We ran HSE06 on Mg2Si in Fm-3m and found that its theoretical maximum gap around the Fermi energy is 0.577 eV and its theoretical occupied-unoccupied gap is 0.577 eV. In experiments on it, the band gap is 0.77 eV (antifluorite, 0 K, indirect).
We ran BEEF-vdW on Mo3WSe8 in Imm2 and found that its theoretical maximum gap around the Fermi energy is 0.927 eV and its theoretical occupied-unoccupied gap is 0.927 eV.
When Co_Bi in bismuth oxyselenide in I4/mmm (1 in 10) is calculated with HSE06, the theoretical maximum gap around the Fermi energy is 1.173 eV, the theoretical occupied-unoccupied gap is 1.173 eV, the total magnetic moment per cell is 2 Bohr magnetons and the largest atomic spin magnetic moment is 1.898 Bohr magnetons.
When Ga_Zn in Zn2CaNa2O4 in C2/m (1 in 6) is calculated with SOGGA11, the theoretical maximum gap around the Fermi energy is 2.050 eV and the theoretical occupied-unoccupied gap is 0.000 eV.
When V_Mn (q = 0) in a sheet of MnMg2I6 (36-atom cell) is calculated with HSE06, the theoretical maximum gap around the Fermi energy is 3.628 eV, the theoretical occupied-unoccupied gap is 0.141 eV, the total magnetic moment per cell is 13 Bohr magnetons and the largest atomic spin magnetic moment is 4.621 Bohr magnetons.
When Ir_Pd in PdSrF5 in C2/c (1 in 4) is calculated with PBEsol, the theoretical maximum gap around the Fermi energy is 0.336 eV and the theoretical occupied-unoccupied gap is 0.045 eV.
We ran HSE06+D3 on Mg_Hf in hafnium trisulfide in P2_1/m (25% Mg) (remark: doubtful: the cells may be in different spin or electronic states, so their differences needn't come from the stated change) and found that its theoretical maximum gap around the Fermi energy is 2.226 eV and its theoretical occupied-unoccupied gap is 2.226 eV. Experiment gives undoped HfS3 (monoclinic P2_1/m, P21/m) a band gap of 2.45 eV (single crystal, UV-VIS absorption).
We ran TASK on W_Mo in zinc molybdate in P2/c (1 in 4) and found that its theoretical maximum gap around the Fermi energy is 2.866 eV and its theoretical occupied-unoccupied gap is 2.866 eV. Measurements on undoped ZnMoO4 (wolframite, P2/c) find a band gap of 3.22 eV.
When Sr substituting for Rb in Rb2HgSnTe4 in I-42m (1 in 8) is calculated with HSE06, the theoretical maximum gap around the Fermi energy is 1.079 eV and the theoretical occupied-unoccupied gap is 0.000 eV.
When Bi_S in a sheet of SnSSe (1 in 12) is calculated with r2SCAN, the theoretical maximum gap around the Fermi energy is 0.485 eV and the theoretical occupied-unoccupied gap is 0.485 eV.
When I substituting for Se (site 2 of 4) in In5Ga3Se4S4 in P1 (1 in 8) is calculated with r2SCAN+D3(BJ), the theoretical maximum gap around the Fermi energy is 0.825 eV and the theoretical occupied-unoccupied gap is 0.000 eV.
When Li_Mg (site 2 of 2) in ZnSnMg2O4 in Pm (25% Li) is calculated with PBEsol, the theoretical maximum gap around the Fermi energy is 0.329 eV and the theoretical occupied-unoccupied gap is 0.000 eV.
When MgZn6O7 in R3m is calculated with HSE06, the theoretical maximum gap around the Fermi energy is 2.609 eV and the theoretical occupied-unoccupied gap is 2.609 eV.
We ran HSE06 on strontium scandate in Cmcm and found that its theoretical maximum gap around the Fermi energy is 4.464 eV and its theoretical occupied-unoccupied gap is 4.464 eV.
When ScNaCs2H6 in Fm-3m is calculated with r2SCAN, the theoretical maximum gap around the Fermi energy is 3.328 eV and the theoretical occupied-unoccupied gap is 3.328 eV.
When Ga_Zn (4-fold site) in zinc orthotitanate in P4_322 (1 in 8) is calculated with r2SCAN+D3(BJ)-ATM, the theoretical maximum gap around the Fermi energy is 2.330 eV and the theoretical occupied-unoccupied gap is 0.292 eV. When undoped Zn2TiO4 (cubic inverse spinel, Fd-3m) is measured, the optical gap is 3.44 eV (direct Tauc plot, phase assigned within multiphase powder, diffuse reflectance Tauc plot).
We ran r2SCAN+D3(BJ)-ATM on Cd substituting for Sn in Sr2SnO4 in P42/ncm (1 in 4) (remark: doubtful: the moment doesn't fit the electron count, so bands are partly filled on this k-mesh) and found that its theoretical maximum gap around the Fermi energy is 2.614 eV and its theoretical occupied-unoccupied gap is 0.000 eV. Experimentally, undoped Sr2SnO4 (Cmce) has an optical gap of 4.6 eV (roughly, at an unstated temperature, by optical absorption).
When Pb_Bi (site 2 of 3) in Bi3SbSe3Te3 in Cm (1 in 9) is calculated with HSE06+D3(BJ), the theoretical maximum gap around the Fermi energy is 0.539 eV and the theoretical occupied-unoccupied gap is 0.000 eV.
We ran HSE06 on AlGaAsSb in P1 and found that its theoretical maximum gap around the Fermi energy is 1.011 eV and its theoretical occupied-unoccupied gap is 1.011 eV.
We ran r2SCAN+D3(BJ)-ATM on double perovskite strontium aluminum niobate and found that its theoretical maximum gap around the Fermi energy is 3.494 eV and its theoretical occupied-unoccupied gap is 3.494 eV.
We ran r2SCAN on PtCeBa2O6 in Fm-3m and found that its theoretical maximum gap around the Fermi energy is 1.626 eV and its theoretical occupied-unoccupied gap is 1.626 eV.
When La4N2O3 in C2/m is calculated with HSE06, the theoretical maximum gap around the Fermi energy is 2.688 eV and the theoretical occupied-unoccupied gap is 2.688 eV.
When S_Ge (q = 0) in Sn2GeS3Se3 in P3m1 (36-atom cell) is calculated with HSE06+D3(BJ), the theoretical maximum gap around the Fermi energy is 0.958 eV and the theoretical occupied-unoccupied gap is 0.958 eV.
We ran vdW-DF2 on Sb_As (site 3 of 5) in Al2B4PAs5 in Cm (1 in 15) and found that its theoretical maximum gap around the Fermi energy is 0.704 eV and its theoretical occupied-unoccupied gap is 0.704 eV.
When Sb substituting for In in InN in F-43m (1 in 16) is calculated with HSE06, the theoretical maximum gap around the Fermi energy is 0.203 eV and the theoretical occupied-unoccupied gap is 0.203 eV. Experiment gives undoped InN (zincblende, F-43m) a band gap of 0.61 eV (direct).
When a neutral Sb-on-As antisite (next to 1 Al and 3 Ga) in Ga2Al2As3Sb in P3m1 (32-atom cell) is calculated with M06-SX, the theoretical maximum gap around the Fermi energy is 0.907 eV and the theoretical occupied-unoccupied gap is 0.907 eV.
When K_Sr in K2NiF4-type strontium orthotitanate (1 in 10) is calculated with HSE06, the theoretical maximum gap around the Fermi energy is 3.105 eV, the theoretical occupied-unoccupied gap is 0.000 eV, the total magnetic moment per cell is 0.999 Bohr magnetons and the largest atomic spin magnetic moment is 0.172 Bohr magnetons. Experimentally, undoped Sr2TiO4 (Ruddlesden-Popper n=1 layered perovskite, tetragonal, I4/mmm) has a band gap of 3.33 eV (powder, UV-Vis diffuse reflectance).
We ran PBEsol on V_O (q = 0) (site 3 of 4) in strontium stannate in C222_1 (40-atom cell) and found that its theoretical maximum gap around the Fermi energy is 1.069 eV and its theoretical occupied-unoccupied gap is 1.069 eV. Experimentally, undoped SrSnO3 (orthorhombic, Pnma) has an optical gap of 3.88 eV (powder, UV-Vis reflectance).
We ran evGW0@r2SCAN on V_F (q = 0) (5-fold site) in InCs2F5 in P4/mmm (32-atom cell) and found that its theoretical maximum gap around the Fermi energy is 4.114 eV and its theoretical occupied-unoccupied gap is 4.029 eV.
When Ni substituting for Cr (site 2 of 2) in MnCr2SnO6 in R3 (1 in 8) is calculated with PBEsol, the theoretical maximum gap around the Fermi energy is 0.523 eV and the theoretical occupied-unoccupied gap is 0.000 eV.
When P_N in Sr2H3NO6 in P-62m (25% P) is calculated with mBEEF, the theoretical maximum gap around the Fermi energy is 3.423 eV and the theoretical occupied-unoccupied gap is 3.423 eV.
When P_As (q = 0) (next to 3 Al and 1 In) in AlIn3P3As in R3m (48-atom cell) is calculated with optB88-vdW, the theoretical maximum gap around the Fermi energy is 0.488 eV and the theoretical occupied-unoccupied gap is 0.488 eV.